Simulation summary

compound & space group & system & lab value & theory & remark & result \\
\hline
O$_{4}$Rb$_{2}$SbTl & Imm2, no. 44 & - & - & r2SCAN+D3(BJ)-ATM & - & calculated smallest direct gap 3.253 eV \\
BCLa$_{4}$Ni$_{2}$Zn$_{2}$ & I4/mmm, no. 139 & - & - & PET-OMat-S (machine-learned potential) & doubtful: the cell and its end members may not have kept one structure & energy of mixing from La2NiZnC and La2NiZnB in the P4/mmm structure -10.60 meV/atom \\
Ba$_{2}$HfO$_{6}$Ta & Fm-3m, no. 225 & - & - & r2SCAN meta-GGA & - & density of states within about 0.2 eV of the Fermi level 0.204 states/eV per atom; shear modulus (Hill average) 98.93 GPa; Young's modulus (Hill average) 252.0 GPa; elastic constant C11 357.0 GPa; elastic constant C12 100.1 GPa; elastic constant C44 82.99 GPa \\
O$_{6}$RuSr$_{2}$Ti & Fm-3m, no. 225 & - & - & WC & doubtful: it includes the strain energy of another functional's geometry & energy of mixing from SrTiO3 and SrRuO3 in the Pm-3m structure -37.05 meV/atom \\
Ga5AlP4As2 & P3m1 & -2% uniaxial strain along [11-20] & - & HSE06 hybrid DFT & - & lowest optical phonon at the zone centre (negative if imaginary) 44.65 cm⁻¹ \\
cubic perovskite CsF$_{3}$Hg & - & (111) in-plane biaxial strain of -2.4% & - & LDA (VWN) & doubtful & hole mass (harmonic mean over directions) 0.810 m_e \\
Be3N2 & P63/mmc & - & Be3N2 (Ia-3): band gap = 3.8 eV (film, ellipsometry) & HSE06 hybrid DFT & - & calculated smallest direct gap 6.186 eV \\
PbPt$_{2}$SiTi$_{2}$ & R3m, no. 160 & - & - & DFT (PBEsol) & - & elastic Debye temperature 294.4 K \\
MgGa2Se4 & P-42m & - & - & r2SCAN meta-GGA & - & volume 25.4 Å³ per atom \\
Ag$_{2}$S$_{2}$Sr & P-3m1, no. 164 & - & - & DFT (PBEsol) & - & mean electron mass 0.14 electron masses \\
Mg4Co & I4/m & - & - & AM05 & doubtful: it includes the strain energy of another functional's geometry & energy of formation 0.08 eV per atom \\
Al$_{6}$CuPt & P4/mmm, no. 123 & - & - & EAM (force field) & - & bulk modulus 101 GPa \\
AgCl$_{5}$Li$_{4}$ & R3m, no. 160 & +2% [1-100] uniaxial strain & - & GW (G0W0 from PBEsol) & - & calculated band gap 4.90 eV \\
Ga$_{4}$Ta$_{3}$ & Immm, no. 71 & - & - & DFT (PBEsol) & - & calculated band gap 0.00 eV \\
CSY$_{2}$ & R-3m, no. 166 & - & - & r2SCAN meta-GGA & - & lattice constant a 3.720 Å; lattice constant c 19.07 Å; density 4.837 g/cm³; mean distance to the nearest neighbour 2.606 Å; mean distance from S to its 6 nearest neighbours 2.825 Å \\
PtS & P4$_{2}$/m, no. 84 & -1.5% [110] uniaxial strain & - & r2SCAN meta-GGA & - & energy relative to the unstrained cell 1.914 meV/atom; uniaxial stress, positive in tension -2.356 GPa \\
AlAs$_{4}$B$_{3}$Ga$_{2}$N$_{2}$ & Cm, no. 8 & - & - & r2SCAN meta-GGA & - & energy of formation -0.19 eV per atom \\
Te2Se & R3m & at 1.5 GPa & - & MN15 & - & calculated band gap 1.65 eV \\
Au$_{2}$Cs$_{2}$KP$_{2}$Rb & Pm, no. 6 & P = 4 GPa & - & evGW@r2SCAN & - & calculated band gap 1.58 eV \\
AsCuSeSi & R3m, no. 160 & - & - & DFT (PBEsol) & - & lowest optical phonon at the zone centre (negative if imaginary) 59.66 cm⁻¹ \\
α-AlC$_{2}$Ti$_{3}$ & - & - & - & r2SCAN meta-GGA & - & density of states within about 0.4 eV of the Fermi level 0.293 states/eV per atom \\
In2YSi2 & I4/mmm & - & - & MS1 & - & calculated band gap 0.00 eV \\
MgGeAs2 & I-42d & - & - & PET-OMAD-S (machine-learned potential) & - & volume 24.6 Å³ per atom \\
O$_{2}$Ta & P4$_{2}$/mnm, no. 136 & at the lattice parameters of VO$_{2}$ & - & HSE06 hybrid DFT & without LO-TO splitting & top optical phonon 977 cm⁻¹ \\
Ag$_{2}$CuPt$_{5}$ & I4/mmm, no. 139 & - & - & DFT (PBEsol) & - & bulk modulus 225 GPa \\
C$_{6}$CrMoSi$_{4}$ & P3m1, no. 156 & - & - & HSE06 hybrid DFT & - & volume 10.9 Å³ per atom \\
CoGaMn$_{2}$ & F-43m, no. 216 & (001) in-plane biaxial strain of +2.4% & unstrained CoGaMn2 (F-43m): band gap = 0 eV (metallic, no gap) & HSE06 hybrid DFT & - & calculated band gap 0.00 eV \\
MgLu3O & Pm-3m & - & - & rev-vdW-DF2 & - & volume 20.5 Å³ per atom \\
GeW$_{3}$ & Pm-3n, no. 223 & at the lattice parameters of Cr$_{3}$Ge & - & MS-B86bl & - & density of states within about 0.2 eV of the Fermi level 0.322 states/eV per atom \\
HgMg$_{2}$Se$_{8}$Zn$_{5}$ & P3m1, no. 156 & [11-20] axis strained by +3%, remaining dimensions unchanged & - & DFT (PBEsol) & without LO-TO splitting & top optical phonon 318 cm⁻¹ \\
CrB-type BNb & Cmcm, no. 63 & - & - & r2SCAN+SOC & - & density of states within about 0.2 eV of the Fermi level 0.234 states/eV per atom; mean Fermi velocity 5.820 10⁵ m/s \\
HfS$_{2}$Se$_{2}$Zr & C2/m, no. 12 & - & - & HISS & - & calculated smallest direct gap 1.518 eV \\